According to r2SCAN, InPt2Lu (space group C2/m) has a bulk modulus B of 140 GPa.
According to an optimally tuned hybrid (PBE-based, with a spin-orbit correction), Na4Al3Ge3O12Br (space group P-43n) has a calculated optimally tuned hybrid-functional separation between the lowest direct gap and the fundamental gap of 0.00 eV.
According to r2SCAN+U, Hf2MgSrO6 (space group Cmcm) has a theoretical density of 7.48 g/cm^3.
According to r2SCAN+D4, S2Br3O3Cl (space group P3) has a volume per atom of 28.4 Å³/atom.
According to r2SCAN, Co2ThSi2 (space group I4/mmm) has a volume per atom of 15.7 Å³/atom.
At the r2SCAN level, NaLi2BiO4 (space group P2/c) shows a theoretical density of 4.93 g/cm^3, a decomposition energy (negative if stable) of 100 meV atom⁻¹ and a cohesive energy E_c of 3.76 eV atom⁻¹.
According to r2SCAN+U, MnRbCl4 (space group R-3) has a theoretical density of 2.77 g/cm^3 and a decomposition energy (negative if stable) of 32 meV atom⁻¹.
According to r2SCAN+rVV10, AcSrNI2 (space group C2/m) has a net magnetization of 0.00 μB/atom.
According to HSE06, tantalum tetraiodide (space group Cmc2_1) has a calculated bandgap of 1.18 eV.
According to r2SCAN, Co3MnSc2 (space group R-3m) has a net magnetization of 1.06 μB/atom.
According to r2SCAN+rVV10, Rb5Te3 (space group I4/m) has a net magnetization of 0.00 μB/atom.
According to PBE, BeLiBO3 (space group P-1) has a formation enthalpy of -2.50 eV atom⁻¹.
At the r2SCAN+U+rVV10 level, thortveitite-type manganese pyrophosphate (space group C2/m) shows a volume per atom of 11.4 Å³/atom. Experiment gives it a volume of 11.45 Å³/atom (diffraction).
At the r2SCAN level, Ca2MnTaO6 (space group P21/m) shows a volume per atom of 11.8 Å³/atom.
At the HSE06 level, Hf2SrO4F2 (space group P2_1/c) shows a calculated E_g (direct) of 5.86 eV and a calculated band gap including spin-orbit coupling of 5.86 eV.
According to rev-vdW-DF2, iodine (space group Cmcm) has a formation enthalpy of -0.01 eV atom⁻¹.
According to GW (G0W0@r2SCAN), Ga2CaAs2 (space group R-3m) has a calculated bandgap of 0.55 eV.
At the PBE level, Cs3AuTe (space group R-3) shows a formation enthalpy of -0.69 eV atom⁻¹.
According to r2SCAN, CaRhSi3 (space group Cmmm) has a volume per atom of 18.1 Å³/atom.
At the r2SCAN level, Os2ZnO6 (space group P4_2/mnm) shows a theoretical density of 9.23 g/cm^3 and a cohesive energy E_c of 5.10 eV atom⁻¹.
At the r2SCAN level, Al2Mn2Sr3As2O5 (space group I4/mmm) shows a volume per atom of 14.8 Å³/atom.
At the r2SCAN+U level, TiLiO2 (space group Fd-3m) (non-spin-polarized) shows a formation enthalpy of -2.77 eV atom⁻¹.
According to r2SCAN, Ta4CoOs3 (space group Im-3m) has a formation enthalpy of -0.29 eV atom⁻¹.
According to the RPA on formation and cohesion (on PBEsol's orbitals), NbLiN2 (space group Pnma) has a ΔE_f^RPA of -0.92 eV atom⁻¹.